Task: estimate the PET-OMAD-S (machine-learned potential) result for Nb3Au in Pm-3n.
Answer: bulk modulus 178 GPa

Task: estimate the HSE06@PBE result for ordered Mg<sub>0.4</sub>Cd<sub>0.6</sub>Te in Cm.
Answer: computed widest gap near the Fermi level 1.782 eV and computed gap between filled and empty levels 1.782 eV
When Mg0.4Cd0.6Te (alloy, F-43m) is measured, the band gap is 2.35 eV (film, 5 K).

Task: estimate the PBE result for AuSb<sub>2</sub> in Pa-3.
Answer: density of states within about 0.4 eV of the Fermi level 0.429 states/eV per atom

Q: What does PBEsol give for a substitutional Ge impurity (Ge<sub>As</sub>) in a sheet of As (1/32 substitution)?
A: The mean distance from the doped site to its 3 nearest neighbours is 2.529 Å.

Task: estimate the PBE result for a (11-20)-oriented GaTaC<sub>2</sub> surface in R3m (film 5.2 angstroms in thickness).
Answer: electron affinity 3.9 eV

Q: What does PBE+D3(BJ) give for a 2D form of monoclinic InSe (3-layer slab)?
A: The cleavage energy is 0.5 J/m².

Task: estimate the r2SCAN result for O-site N (N<sub>O</sub>) (site 3 of 5) in NbVO<sub>5</sub> in Cc (dopant: N, 3.33%).
Answer: net spin moment of the cell 1 μB and largest spin moment on one atom 0.564 μB

Task: estimate the PBE result for a (001)-oriented CoPd surface in Fd-3m (film 3.8 angstroms in thickness).
Answer: work function 4.8 eV

Q: What does MACE-MPA-0 (machine-learned potential) give for a (010)-oriented ZrMoIr<sub>2</sub>Si<sub>2</sub> surface in Pmc2<sub>1</sub> (film 14.5 angstroms in thickness)?
A: The surface energy is 2.4 J/m².

Q: What does PBE give for a (001)-oriented monoclinic HfO<sub>2</sub> surface in P2<sub>1</sub>/c (film 5.2 angstroms in thickness)?
A: The computed band gap is 4.3 eV.
Experimentally, bulk HfO2 (monoclinic, P21/c) has a band gap of 5.8 eV.

Task: estimate the optB86b-vdW result for a neutral Ta vacancy in TiNb2TaC4 in P2/m (32-atom cell).
Answer: density of states within about 0.4 eV of the Fermi level 0.292 states/eV per atom

Q: What does r2SCAN give for a (010)-oriented Al₂GaInSb₄ surface in Cm, #8 (6.6 Å thick layer) (remark: doubtful: it includes the strain energy of another functional's geometry)?
A: The surface energy is 0.6 J/m².

Q: What does LDA give for In-site Pb (Pb<sub>In</sub>) (next to 1 As and 3 Sb) in In<sub>2</sub>AlAsSb<sub>2</sub> in P3m1 (at a (0001) biaxial strain of +2% (ordered structure's axes), site fraction 1/8) (remark: doubtful: it includes the strain energy of another functional's geometry)?
A: The substitution energy is 0.9 eV.

Task: estimate the PBE result for a (0001) thin film of Fe<sub>3</sub>Co<sub>2</sub> (~8 Å slab cut parallel to {111} of the cubic parent structure, with Mn occupying the outermost Co sites).
Answer: mean distance to the nearest neighbour 2.420 Å, height between the outermost atoms 7.571 Å and distance from a replaced site to the nearest atom of the rest of the film 2.550 Å

Q: What does PBE give for a (110)-oriented V<sub>2</sub>CB surface in P4/mmm (film 6.3 angstroms in thickness)?
A: The mean distance to the nearest neighbour is 2.056 Å, the distance between the film's outermost nuclei is 4.475 Å and the shortest distance between two atoms is 1.961 Å.

Q: What does PBEsol give for Na<sub>2</sub>SbPN<sub>4</sub> in I-4?
A: The volume is 13 Å³ per atom.